Computed values

MgCd2ZnSe4 [P-42m] by EV93 => calculated lowest direct band-gap energy E$_{dir}$ 1.846 eV
Ag$_{2}$TiCl$_{6}$ [R-3], at the lattice parameters of Ag$_{2}$ZrCl$_{6}$ by AM05 => calculated lowest direct band-gap energy E$_{dir}$ 1.442 eV
CdZnSSe [Pmm2], -1.2% biaxial strain in the (001) plane by PBE0 => calculated lowest direct band-gap energy E$_{dir}$ 2.652 eV; vs measured: Cd0.5Zn0.5S0.5Se0.5 (wurtzite, P63mc): band gap 2.45 eV (film, 300 K, optical transmission)
KLiCdTe2 [I-4m2] by DFT (PBEsol) => calculated lowest direct band-gap energy E$_{dir}$ 1.339 eV
GeSi3 [R3m], +1.6% biaxial strain in the (0001) plane by hybrid DFT (HSE06) => calculated lowest direct band-gap energy E$_{dir}$ 1.439 eV
TiSi2C3 [P3m1], on the lattice of TaSi2C3 by hybrid DFT (HSE06) => calculated lowest direct band-gap energy E$_{dir}$ 1.988 eV
BaLaNO [R3m], +0.5% biaxial strain in the (10-10) plane by PBEsol+D4 => calculated lowest direct band-gap energy E$_{dir}$ 0.910 eV
CdMg$_{3}$S$_{3}$Se [R3m] by hybrid DFT (HSE06) => calculated lowest direct band-gap energy E$_{dir}$ 3.248 eV, direction-averaged hole mass m$_{h}$ (harmonic mean) 0.686 mₑ
HgSnS$_{2}$ [P6$_{3}$mc] by rVV10 => calculated lowest direct band-gap energy E$_{dir}$ 0.740 eV
MgSiO3 [R32], at 8 GPa by evGW0@r2SCAN => calculated lowest direct band-gap energy E$_{dir}$ 9.338 eV; vs measured: MgSiO3 (enstatite, Pbca) at ambient pressure: band gap 8.8 eV (300 K, normal-incidence specular reflectance)
KSnH [Ama2], ε$_{biax}$ = -1% in the (001) plane by revTPSS => calculated lowest direct band-gap energy E$_{dir}$ 0.522 eV
ZnSiN$_{2}$ [I-42d], ε$_{biax}$ = -1.2% in the (001) plane by DD-RSH-CAM => calculated lowest direct band-gap energy E$_{dir}$ 5.665 eV
ZnGa$_{2}$O$_{4}$ [Cmcm] by DFT (r2SCAN) => calculated lowest direct band-gap energy E$_{dir}$ 2.767 eV
ZrAuAl [F-43m] by evGW0@r2SCAN => calculated lowest direct band-gap energy E$_{dir}$ 0.989 eV
Ba2ZrPbO6 [I4/m] by DD-PBE0 => calculated lowest direct band-gap energy E$_{dir}$ 4.106 eV
NaInO$_{2}$ [R-3m] by mBJ => calculated lowest direct band-gap energy E$_{dir}$ 4.333 eV; vs measured: band gap 3.9 eV (powder)
2H-WS$_{2}$ [P6$_{3}$/mmc], ε$_{biax}$ = +1.5% in the (0001) plane by rev-vdW-DF2 => calculated lowest direct band-gap energy E$_{dir}$ 1.603 eV; vs measured: unstrained WS2 (P63/mmc): smallest direct gap 1.98 eV (300 K, A exciton transition energy, exciton binding not added)
MgHg3S3Se [R3m], on the lattice of CdHg3S3Se by hybrid DFT (HSE06) => calculated lowest direct band-gap energy E$_{dir}$ 0.464 eV
Rb$_{2}$BaThS$_{4}$ [P2/m], at the lattice parameters of Rb$_{2}$BaThSe$_{4}$ by HISS => calculated lowest direct band-gap energy E$_{dir}$ 3.667 eV
Al$_{3}$Sb$_{2}$As [Cm] by WC => calculated lowest direct band-gap energy E$_{dir}$ 0.522 eV
Rb$_{2}$CsNbSe$_{4}$ [I-42m] by hybrid DFT (HSE06) => calculated lowest direct band-gap energy E$_{dir}$ 2.938 eV
Al3PAs2 [I-4m2], at 2 GPa by DFT (r2SCAN) => calculated lowest direct band-gap energy E$_{dir}$ 2.157 eV
Hf$_{2}$TiS$_{5}$Se [Cm], uniaxial [100] strain of +3% by RS-DDH => calculated lowest direct band-gap energy E$_{dir}$ 1.124 eV
CdHgBe$_{2}$Te$_{4}$ [P3m1] by DSH => calculated lowest direct band-gap energy E$_{dir}$ 1.645 eV